With B3LYP, we obtain for NiCO3 (R-3c) a calculated lowest direct band-gap energy E$_{dir}$ of 5.326 eV and a largest on-site spin moment of 1.714 μ_B. Experimentally, it has an ordered moment of 1.9 μB (for Ni, at 4.5 K, by neutron diffraction, on a powder).

Calculations on an ultrathin sheet of Sn$_{2}$TiZrS$_{8}$ (in-plane ε$_{xx}$ = ε$_{yy}$ = +3%) with DFT (PBEsol) yield a mean nearest-neighbor separation of 2.475 Å, a height difference Δz between the highest and lowest atoms of 2.834 Å, a shortest Ti–neighbor distance in the first coordination shell of 2.372 Å and a longest Ti–neighbour distance in the first coordination sphere of 2.607 Å.

With MACE-MPA-0 (machine-learned potential), we obtain for TaNb2CN2 (Immm) (+3% biaxial strain in the (001) plane, other dimensions held) a strain energy E$_{s}$ of 35.31 meV atom⁻¹ and a half-trace of the in-plane stress tensor (compression negative) of 15.45 GPa.

Calculations on SnTi$_{2}$Pb$_{3}$O$_{9}$ (Pm, #6) (biaxial ε$_{∥}$ = -1%, (001) plane) with DFT (PBEsol) yield an average volume per atom of 12.7 Å3/atom.

With DFT (PBEsol), we obtain for CuSrOSe (Cmcm, #63) (using the SrCuOS cell parameters) a D(E) averaged from about 0.2 eV below to about 0.2 eV above E$_{F}$ of 0.305 states/eV per atom.

With PET-OMAD-S (machine-learned potential), we obtain for Hg4SSeTe2 (P3m1) (+2.4% uniaxial strain along [0001]) an average volume per atom of 31.0 Å3/atom.

Calculations on SrB$_{6}$ (strontium boride) (Pm-3m, #221) (using the LaB$_{6}$ cell parameters) with DFT (PBEsol) yield a softest optical mode frequency at q = 0 (negative if unstable) of 173.8 1/cm.

Calculations on m-lithium zirconium oxide with HSE06@PBE yield a calculated lowest direct band-gap energy E$_{dir}$ of 5.844 eV. When it is measured, the smallest direct gap is 5.5 eV (powder, UV-vis diffuse reflectance).

Calculations on stannite-type FeCu$_{2}$GeS$_{4}$ with DFT (PBEsol) yield a total magnetic moment per atom of 0.48 Bohr magnetons per atom.

Calculations on AuFeV$_{2}$ (P4/mmm, #123) with DFT (PBEsol) yield a calculated band gap of 0.00 eV.

Calculations on ilmenite-type lithium metaniobate with HSE06@PBE yield a calculated band gap of 5.89 eV. Experiment gives LiNbO3 (R3c) a band gap of 3.88 eV (UV absorption edge).

Calculations on an ultrathin sheet of NbSe$_{2}$ (niobium(IV) selenide) (in-plane ε$_{xx}$ = ε$_{yy}$ = +3.6%) with DFT (PBEsol) yield a work function Φ of 5.70 eV.